Computed values

formula  symmetry  case  functional  result  experimental value
MnHf  Fd-3m, cubic  -  r²SCAN+DMFT at 600 K with a fixed double counting  relative change in ρ at one-tenth of the assumed scattering rate 24 %; paramagnetic PF (DMFT, 600 K) 0.0 μW/(cm K²); electron thermal conductivity at 600 K from dynamical mean-field theory 10.95 W/m·K  -
Be2IrTi(110) slab  Fm-3m, cubic  -  r²SCAN  electron work function 4.81 eV  -
GaSi2P  R3m, rhombohedral  -  r²SCAN  atomic volume 20.2 A^3/atom  -
MoTa7  Cmmm, orthorhombic  -  r²SCAN+rVV10  G 66 GPa; Young's modulus E 181 GPa  -
ordered Sb2Se1.5S1.5  R3m, rhombohedral  -  HSE06+D3  calculated E_g 0.29 eV  Sb2Se1.5S1.5 (alloy, Pnma): band gap = 1.33 eV (nanostructure, optical absorption)
CaNi5Si2  Immm  -  PBEsol with the coupling to phonons  γ 12.66 mJ/(mol K²)  -
ZrSrGeO5  C2/c, monoclinic  -  r²SCAN, of the electrons alone, at long wavelengths  optical birefringence 0.084; refractive index (RI) 1.898  -
Zn2Er  Imma, orthorhombic  -  isotropic Eliashberg theory in r²SCAN  isotropic Eliashberg T_c 0.4 K  -
CoFe6Si  P4/mmm, tetragonal  -  r²SCAN+DMFT at 600 K with a fixed double counting, paramagnetic, with an assumed rate for phonons  ρ_DMFT(600 K) 100.3 micro-ohm cm; Seebeck coefficient S of the paramagnetic phase at T = 600 K from DMFT 1 μV/K  -
La2Ca3Ge3O12  Ia-3d, cubic  -  DD-r²SCANH with spin-orbit coupling  calculated E_g 6.13 eV  -
Zr2TcCo  Fm-3m  (211) surface  r²SCAN  surface energy 2.46 J/m²  -
elpasolite BiNaCs2Br6(111) slab  -  -  r²SCAN+rVV10  surface energy 0.24 J/m²  -